InGaPSb (P3m1), +1.2% biaxial strain in the (0001) plane by DFT-PBEsol (remark: without LO-TO splitting) → top optical phonon 323 cm-1
YLuTa2O8 (P2) by MACE-MPA-0 (machine-learned potential) (remark: without LO-TO splitting) → top optical phonon 783 cm-1
CsSbF6 (R-3) by DFT (LDA) (remark: without LO-TO splitting) → top optical phonon 646 cm-1
gamma-molybdenum monocarbide, under +1.5% shear between [1-100] and [11-20] by PET-OMAD-S (machine-learned potential) (remark: without LO-TO splitting) → top optical phonon 592 cm-1
AgF (Pm-3m), +2% biaxial strain in the (001) plane, other dimensions held by DFT (LDA) (remark: without LO-TO splitting) → top optical phonon 157 cm-1; vs expt.: unstrained AgF (Fm-3m): zone-centre TO phonon 176 cm⁻¹ (low temperature)
Na2O6IBr (Cm, no. 8) by MACE-MPA-0 (machine-learned potential) (remark: without LO-TO splitting) → top optical phonon 810 cm-1
Al2B2N3As (Pmm2) by rev-vdW-DF2 (remark: without LO-TO splitting) → top optical phonon 1429 cm-1
Al3ScZn2O8 (Cm, no. 8) by MACE-MPA-0+D3(BJ) (machine-learned potential) (remark: without LO-TO splitting) → top optical phonon 717 cm-1
TaSiAs (P4/nmm, no. 129) by BLYP (remark: without LO-TO splitting) → top optical phonon 357 cm-1; vs expt.: TaSiAs (P4/nmm): highest zone-centre phonon 420 cm⁻¹ (nanostructure, Raman)
In6HgAg (P-6m2, no. 187) by PET-MAD-S 1.6 (machine-learned potential) (remark: doubtful: it relaxed to a cell whose proportions differ from the given one's by over 8%; without LO-TO splitting) → top optical phonon 135 cm-1
Pd5Co2Fe3 (C2/m, no. 12) by EAM (force field) (remark: without LO-TO splitting) → top optical phonon 251 cm-1
TaHf2C3 (I4/mmm, no. 139) by DFT-PBE (remark: without LO-TO splitting) → top optical phonon 644 cm-1
HfGe2SiO8 (Cmm2, no. 35) by DFT-PBEsol (remark: without LO-TO splitting) → top optical phonon 855 cm-1
GeTeO4 (Cmmm, no. 65), in the SnTeO4 lattice by DFT-PBEsol (remark: without LO-TO splitting) → top optical phonon 565 cm-1
ZnCdSSe (P3m1, no. 156) by DFT-PBE (remark: without LO-TO splitting) → top optical phonon 281 cm-1
t-tellurium, uniaxial strain ε = +3.6% along [0001] by rev-vdW-DF2 (remark: without LO-TO splitting) → top optical phonon 116 cm-1; vs expt.: unstrained Te (P3121): highest zone-centre phonon 141.2 cm⁻¹ (powder, Raman)